formula  space group  case  functional  V/N [Å³ per atom]  experimental value
orthorhombic TaNb$_{6}$Au  Amm2  -  PBEsol  17.4  -
tetragonal Cu$_{5}$WSi$_{4}$  P4/mmm  -  r2SCAN+rVV10  12.8  -
rhombohedral gallium monosulfide (GaS)  R$\bar{3}$m  biaxial ε$_{∥}$ = +1%, (10$\bar{1}$0) plane  rev-vdW-DF2  22.2  unstrained GaS (P63/mmc): volume 21.57 Å³/atom (diffraction)
monoclinic Mg$_{2}$Ta$_{3}$O$_{8}$  C2/m  -  LDA  11.4  -
rhombohedral Ba$_{2}$PtCu  R3m  -  r2SCAN+SOC  36.9  -
rhombohedral LaHgSbS  R$\bar{3}$m  -  MACE-MPA-0 (machine-learned potential)  29.0  -
orthorhombic WCu$_{5}$  Amm2  -  r2SCAN  12.4  -
tetragonal Pt$_{4}$NiCu$_{3}$  P4/mmm  ε_[100] = +1.5%, uniaxial  r2SCAN  13.4  -